DFT results

We ran r²SCAN on the (110) WPd$_{4}$Au surface (space group Pmmm, orthorhombic) (9.1 Å thick film) and found that its electronic density of states near the Fermi level (within about 0.2 eV) is 0.551 states/eV per atom.
We ran r²SCAN on the (11$\bar{2}$0) MgVN$_{2}$ surface (space group R$\bar{3}$m, rhombohedral) (8.7 Å thick film) and found that its magnetization M is 0.25 μ_B/atom.
We ran r²SCAN on a neutral Ti interstitial in KTi2F7 (space group Cmmm) (30-atom cell) (remark: doubtful) and found that its net μ$_{spin}$ per cell is 10 μ_B.
We ran vdW-DF-cx on the (001) LiYF$_{4}$ surface (space group I4$_{1}$/a, tetragonal) (13.3 Å thick film) (remark: doubtful: it includes the strain energy of another functional's geometry) and found that its surface energy σ is 0.85 J/m².
We ran GGA-PBEsol on AuPO$_{4}$ (space group C2/c, monoclinic) and found that its cell volume per atom is 14.4 Å^3/atom.
When the (001) low-temperature orthorhombic NaCN surface (space group Pmmn, orthorhombic) (4.9 Å thick film) is calculated with DFT-LDA, the VBM depth below vacuum is 7.21 eV.
When Rb3OI (space group P63/mmc) is calculated with MACE-MPA-0 (machine-learned potential), the formation enthalpy is -1.31 eV per atom.
We ran r²SCAN on Br substituting for Po in Sr$_{2}$MgPoO$_{6}$ (space group C2/m, monoclinic) (site fraction 1/4) and found that its substitution energy E$_{sub}$ is 5.31 eV.
We ran r²SCAN on Cd substituting for Sr in Ruddlesden-Popper Sr$_{2}$TiO$_{4}$ (site fraction 1/10) and found that its substitution energy E$_{sub}$ is 4.71 eV.
We ran B3PW91 on sillimanite (Al$_{2}$SiO$_{5}$) and found that its calculated maximum bandgap in the neighbourhood of the Fermi energy is 7.382 eV and its calculated electronic gap between occupied and empty levels is 7.382 eV. In the lab, Al2SiO5 (Pnma) shows a band gap of 9.1 eV (single crystal, XPS valence edge plus core-level electron energy loss onset).
We ran HSE on the (110) ordered K$_{0.2}$Na$_{0.8}$I surface (space group I4/mmm, tetragonal) (9.8 Å thick film) and found that its VBM depth below vacuum is 6.49 eV.
We ran HISS on the (11$\bar{2}$0) Pb$_{2}$SnS$_{2}$Se surface (space group P$\bar{3}$m1, trigonal) (8.4 Å thick film) and found that its VBM depth below vacuum is 5.03 eV.
When the (010) Ti$_{3}$CN$_{2}$ surface (space group Cmcm, orthorhombic) (12.7 Å thick film) is calculated with GGA-PBEsol, the electronic density of states near the Fermi level (within about 0.2 eV) is 0.357 states/eV per atom.
We ran r²SCAN on a thin film exposing the (001) face of Ir$_{2}$RhAl$_{8}$ (~11 Å thick, indexed on the ordered crystal's axes) and found that its workfunction is 4.67 eV.
When V$_{3}$CoNi$_{2}$ (space group P4/mmm, tetragonal) is calculated with HSE (remark: doubtful: it includes the strain energy of another functional's geometry), the formation enthalpy is -0.02 eV per atom.
We ran DFT-LDA on CrCo$_{2}$Ga Heusler alloy and found that its electronic density of states near the Fermi level (within about 0.4 eV) is 1.073 states/eV per atom, its spin polarization around the Fermi energy is 72.66 % and its maximum atom-resolved spin moment is 1.468 μ_B.
We ran r²SCAN+rVV10 on Te substituting for P in Al$_{2}$PBi (space group I$\bar{4}$2d, tetragonal) (site fraction 1/8) and found that its calculated maximum bandgap in the neighbourhood of the Fermi energy is 1.011 eV and its calculated electronic gap between occupied and empty levels is 0.000 eV.
When a neutral native In interstitial in Sr$_{3}$Ag$_{2}$In$_{9}$ (space group C2/m, monoclinic) (supercell size: 28 atoms) is calculated with EV93, the electronic density of states near the Fermi level (within about 0.4 eV) is 0.345 states/eV per atom.
We ran r²SCAN on Zr substituting for Cu in Ca2CuO3 (space group Immm) (20% Zr) and found that its electronic density of states near the Fermi level (within about 0.4 eV) is 0.246 states/eV per atom.
When CaBiS$_{2}$Br (space group C2/m, monoclinic) is calculated with r²SCAN, the cell volume per atom is 27.6 Å^3/atom.
We ran MACE-MPA-0 (machine-learned potential) on BaSrGa$_{4}$Te$_{8}$ (space group C222, orthorhombic) and found that its formation enthalpy is -0.81 eV per atom.
When a neutral Mo-on-W antisite (next to 6 S) in WMoS$_{2}$Se$_{2}$ (space group P$\bar{6}$m2, hexagonal) (36-atom supercell, referenced to the pure elements) is calculated with r²SCAN+D3(BJ), the formation energy E$_{f}$ is -0.24 eV.
We ran DFT-LDA on Cd substituting for Sn in Zr5Sn3P (space group P63/mcm) (1 in 12) and found that its electronic density of states near the Fermi level (within about 0.4 eV) is 0.595 states/eV per atom.
We ran rMS-RPBEl on the (100) HfCuSiAs surface (space group P4/nmm, tetragonal) (5.4 Å thick film) and found that its electronic density of states near the Fermi level (within about 0.2 eV) is 0.682 states/eV per atom.
When Ga substituting for Si in Ca2GeSiN4 (space group I-4) (1 in 4) is calculated with SOGGA (remark: doubtful: the moment doesn't fit the electron count, so bands are partly filled on this k-mesh), the net μ$_{spin}$ per cell is 0.851 μ_B and the maximum atom-resolved spin moment is 0.094 μ_B.
When the (110) CaBi surface (space group P4/mmm, tetragonal) (5.2 Å thick film) is calculated with GGA-PBEsol, the electronic density of states near the Fermi level (within about 0.2 eV) is 1.172 states/eV per atom.
We ran rVV10 on Ta$_{4}$SbS$_{7}$ (space group C2/m, monoclinic) (dopants on nearby sites) and found that its shortest Sb–Sb distance is 2.808 Å.
When Si substituting for N (next to 1 Al, 2 Ga and 1 In) in InGaAlN$_{3}$ (space group Cc, monoclinic) (4.17% Si doping) is calculated with r²SCAN, the unit cell dimension a is 9.899 Å, the b is 5.719 Å, the lattice constant c is 5.352 Å, the mean dopant–neighbour distance over the 4 closest atoms is 2.319 Å and the relative change in volume per atom is 3.175 %.
When Co$_{3}$BSn (space group Pm$\bar{3}$m, cubic) is calculated with r²SCAN-L, the electronic density of states near the Fermi level (within about 0.4 eV) is 0.809 states/eV per atom.
We ran MACE-MPA-0 (machine-learned potential) on XA-type Mn$_{2}$FeAl and found that its formation enthalpy is -0.16 eV per atom.
We ran r²SCAN on the (101) Hf$_{4}$SiP surface (space group P4/mcc, tetragonal) (8.1 Å thick film) and found that its calculated bandgap energy is 0.00 eV.
We ran GGA-PBEsol on the (110) ZrTi$_{2}$Nb$_{2}$N$_{5}$ surface (space group I4mm, tetragonal) (6.5 Å thick film) and found that its calculated bandgap energy is 0.00 eV.